Rh2S3 (rhodium sesquisulfide) (Pbcn) / DFT-r2SCAN / calculated band gap 0.44 eV; vs observed: band gap 0.8 eV (300 K, thermal activation)
chalcopyrite-type ZGP / DFT-PBEsol (remark: the highest of several in any direction) / LO phonon at Γ 393 cm⁻¹